According to HSE, trigonal SrMg2P2O8 (P-3) has a calculated E_g^dir of 6.710 eV.

According to GLLB-SC, hexagonal delafossite ScCuO2 (+1.5% uniaxial deformation along [0001], cell otherwise fixed) has a calculated E_g^dir of 4.536 eV. When unstrained ScCuO2 (3-layer polytype, R-3m) is measured, the optical gap is 3.88 eV (powder, UV-vis absorption spectra).

At the HSE level, orthorhombic Ga2STe2 (Imm2) (+1.5% biaxial strain in (100), no Poisson relaxation) shows a calculated E_g^dir of 2.364 eV, an energy relative to the unstrained structure of 2.260 meV per atom and an average in-plane stress (σ_xx + σ_yy)/2 (tensile > 0) of 0.921 GPa.

At the LC-ωPBE level, bcc sulphur hexafluoride (at 2 gigapascals) shows a calculated E_g^dir of 15.36 eV.

According to HSE, triclinic ordered Ba0.5Sr0.5AgO4 (P1) has a calculated E_g^dir of 2.314 eV.

At the HSE level, orthorhombic ordered Mg0.2Cd0.8S0.8Se0.2 (Imm2) shows a calculated E_g^dir of 2.270 eV.

At the rev-vdW-DF2 level, monoclinic O (oxygen) (C2/m) (at 6 gigapascals) shows a calculated E_g^dir of 0.837 eV.

According to r²SCAN0, rhombohedral CsLuO2 (R-3m) has a calculated E_g^dir of 5.134 eV.